First-principles data

Task: estimate the hybrid DFT (HSE06) result for In5Ba3 (#194).
Answer: density of states N(E) averaged over approximately EF ± 0.4 eV 0.423 states/eV per atom

Q: What does EV93 give for Cr_{Ga} in beta-GaN (1 in 27)?
A: The total spin moment per cell is 2.931 μ_B and the maximum site-projected spin moment is 2.652 μ_B.

Task: estimate the DFT (PBEsol) result for Sn2Pd4YMg(10-10) (#166) (6.7 Å film).
Answer: work function Φ 3.9 eV

Q: What does DFT-LDA give for Zn2Au3Cu3Ba8 (#42) (remark: doubtful: it includes the strain energy of another functional's geometry)?
A: The Ba4Au3Zn–Ba4Cu3Zn mixing energy (Pmm2 endmembers as reference) is -4.612 meV per atom.

Task: estimate the hybrid DFT (HSE06) result for Co2KSe2 (#139) (remark: doubtful: it relaxed to a cell whose proportions differ from the given one's by over 8%).
Answer: density of states N(E) averaged over approximately EF ± 0.4 eV 0.146 states/eV per atom, spin polarisation in the vicinity of the Fermi level -99.86 % and maximum site-projected spin moment 2.350 μ_B
Experimentally, Co2KSe2 (I4/mmm) has an ordered moment of 0.72 μB (single crystal, for Co, SQUID-VSM magnetisation).

Q: What does hybrid DFT (HSE06) give for V_{Ba}^{0} in CoFeBaP2 (#119) (25-atom cell, from the pure elements) (remark: doubtful: it includes the strain energy of another functional's geometry)?
A: The defect formation enthalpy ΔHf is 2.4 eV.

Task: estimate the hybrid DFT (HSE06) result for HfK2F6 (#189) (remark: doubtful: it includes the strain energy of another functional's geometry).
Answer: enthalpy of formation -3.5 eV atom⁻¹

Task: estimate the r2SCAN+rVV10 result for Co_{Ga} in AlGaCaS4 (#15) (1 in 6).
Answer: total spin moment per cell 4 μ_B and maximum site-projected spin moment 2.572 μ_B

Task: estimate the DFT (PBEsol) result for Pt2ScSi2(100) (#129) (5.8 Å film).
Answer: work function Φ 4.6 eV

Q: What does DFT-LDA give for Rh_{W} in tetragonal WO3 (#129) (1 in 8) (remark: doubtful: the cell isn't fully relaxed)?
A: The calculated largest energy gap near the Fermi level is 0.655 eV and the calculated HOMO-LUMO gap is 0.000 eV.
Experimentally, undoped WO3 (P21/c) has a band gap of 2.8 eV (approximate).

Task: estimate the SOGGA result for V_{As}^{0} (site 1 of 2) in B3N2As (#156) (48-atom cell, from the pure elements) (remark: doubtful: it includes the strain energy of another functional's geometry).
Answer: defect formation enthalpy ΔHf -0.4 eV

Q: What does r2SCANh give for Bi_{Nb} (site 2 of 2) in Nb2GeO6 (#9) (1 in 8)?
A: The calculated largest energy gap near the Fermi level is 2.990 eV and the calculated HOMO-LUMO gap is 2.990 eV.

Task: estimate the hybrid DFT (HSE06) result for the (11-20) surface of TaCoNiSi3 (R3m) (7.7 Å film).
Answer: density of states N(E) averaged over approximately EF ± 0.2 eV 0.228 states/eV per atom

Task: estimate the r2SCAN+rVV10 result for Ga2InN2As(010) (#44) (3.6 Å film).
Answer: calculated band-gap energy 0.0 eV

Q: What does DFT (r2SCAN) give for Ca_{Rh}^{0} in RhMg4Ca (#51) (48-atom cell)?
A: The density of states N(E) averaged over approximately EF ± 0.4 eV is 0.525 states/eV per atom.

Q: What does DFT (r2SCAN) give for PdMoTiHf (#99)?
A: The cell volume per atom is 17 Å^3/atom.

Q: What does hybrid DFT (HSE06) give for CaMgSn6 (P4/mmm)?
A: The density of states N(E) averaged over approximately EF ± 0.4 eV is 0.397 states/eV per atom.

Task: estimate the hybrid DFT (HSE06) result for V_{Te}^{0} (site 4 of 8) in ordered Cd0.125Zn0.875Te (#156) (48-atom cell).
Answer: calculated largest energy gap near the Fermi level 1.930 eV and calculated HOMO-LUMO gap 1.930 eV

Q: What does HISS give for Ag2RhMg3(10-10) (#164) (7.8 Å film)?
A: The work function Φ is 3.8 eV.

Task: estimate the DFT (PBEsol) result for Al2CuPd2Y3Mg(010) (#38) (12.3 Å film).
Answer: E_surf 1.6 J m-2

Q: What does PBEsol+SOC give for a neutral Ta-on-La antisite in LaTa3O9 (Pnma) (52-atom cell) (remark: doubtful: the moment doesn't fit the electron count, so bands are partly filled on this k-mesh)?
A: The total spin moment per cell is 1.017 μ_B, the maximum site-projected spin moment is 0.633 μ_B and the maximum absolute local orbital moment is 0.327 μ_B.

Task: estimate the hybrid DFT (HSE06) result for the (100) surface of Mg6AuZn (I4/mmm) (11.4 Å film).
Answer: calculated band-gap energy 0.0 eV

Q: What does HSE12 give for ZnCo2Hf2(100) (#71) (8.0 Å film) (remark: doubtful: it includes the strain energy of another functional's geometry)?
A: The E_surf is 2.1 J m-2.

Task: estimate the hybrid DFT (HSE06) result for the (010) surface of Y5ZrSb6 (C2/m) (6.4 Å film).
Answer: density of states N(E) averaged over approximately EF ± 0.2 eV 0.478 states/eV per atom

Q: What does DFT (PBEsol) give for Ag2RbCl3 (#71) (remark: without LO-TO splitting)?
A: The ω_max(Γ) is 234 cm^-1.

Task: estimate the SevenNet-0 (machine-learned potential) result for the (11-20) surface of YPdAs (P63mc) (8.6 Å film).
Answer: E_surf 1.0 J m-2

Task: estimate the hybrid DFT (HSE06) result for Au substituting for In in InN (F-43m) (1 in 27) (remark: doubtful: the moment doesn't fit the electron count, so bands are partly filled on this k-mesh).
Answer: calculated largest energy gap near the Fermi level 0.389 eV, calculated HOMO-LUMO gap 0.000 eV, total spin moment per cell 2.25 μ_B and maximum site-projected spin moment 0.516 μ_B
When undoped InN (zincblende, F-43m) is measured, the band gap is 0.61 eV (direct).

Q: What does DFT (r2SCAN) give for IrRuMnGe(110) (#216) (6.3 Å film)?
A: The E_surf is 1.9 J m-2.

Task: estimate the hybrid DFT (HSE06) result for ordered CdSe0.4Te0.6(100) (#44) (4.5 Å film).
Answer: E_vac − E_CBM 3.3 eV

Task: estimate the vdW-DF2 result for Ti_{Zn} in cubic ZnS (1 in 16).
Answer: substitution energy E_sub 0.0 eV

Q: What does DFT (PBEsol) give for AlMg3Co6Si2 (#71)?
A: The isotropic aggregate VP is 7.170 km/s, the S-wave velocity of the polycrystalline material is 4.210 km/s and the Debye temperature (elastic) is 616.2 K.

Task: estimate the hybrid DFT (HSE06) result for ordered Ta0.375Nb0.625(110) (#123) (4.6 Å film).
Answer: work function Φ 4.5 eV